{"formula": "fluorite CdF2", "sg": "Fm-3m", "xc": "PBEsol", "remark": "doubtful: two programs disagree under PBEsol", "isotropic average of the lattice thermal conductivity tensor at 300 K [W m-1 K-1]": 3.748, "mean κ_lat of the monoisotopic crystal at T = 300 K [W m-1 K-1]": 3.756, "measured": "thermal conductivity = 4.4 W/(m K) (300 K, steady-state longitudinal heat flow)"}
{"formula": "h-BN", "sg": "P63/mmc", "xc": "r2SCAN+rVV10", "remark": "doubtful: two programs disagree under rev-vdW-DF2", "isotropic average of the lattice thermal conductivity tensor at 300 K [W m-1 K-1]": 231.8, "κph(300 K) perpendicular to the c axis [W m-1 K-1]": 344.0, "c-axis lattice thermal conductivity at 300 K [W m-1 K-1]": 7.484, "mean κ_lat of the monoisotopic crystal at T = 300 K [W m-1 K-1]": 291.2, "measured": "thermal conductivity = 20 W/(m K) (α (hexagonal), ceramic), thermal conductivity = 602 W/(m K) (h-BN, in the basal plane, 298 K, trilayer, uncertainty 247), thermal conductivity = 3.3 W/(m K) (along c, 295 K, thermoreflectance)"}
{"formula": "CaMg2As2", "sg": "P-3m1", "xc": "r²SCAN", "isotropic average of the lattice thermal conductivity tensor at 300 K [W m-1 K-1]": 7.228, "κph(300 K) perpendicular to the c axis [W m-1 K-1]": 7.742, "c-axis lattice thermal conductivity at 300 K [W m-1 K-1]": 6.200, "mean κ_lat of the monoisotopic crystal at T = 300 K [W m-1 K-1]": 7.343}
{"formula": "tungstenite (WS2)", "sg": "P63/mmc", "case": "uniaxially strained by +1.5% along [11-20]", "xc": "PET-OMat-S+D3(BJ) (machine-learned potential)", "isotropic average of the lattice thermal conductivity tensor at 300 K [W m-1 K-1]": 123.1, "κph(300 K) perpendicular to the c axis [W m-1 K-1]": 183.3, "c-axis lattice thermal conductivity at 300 K [W m-1 K-1]": 2.608, "mean κ_lat of the monoisotopic crystal at T = 300 K [W m-1 K-1]": 168.7, "measured": "unstrained WS2 (P63/mmc): thermal conductivity = 53 W/(m K) (bilayer), thermal conductivity = 124 W/(m K) (in the basal plane, 295 K), thermal conductivity = 1.7 W/(m K) (along c, 295 K)"}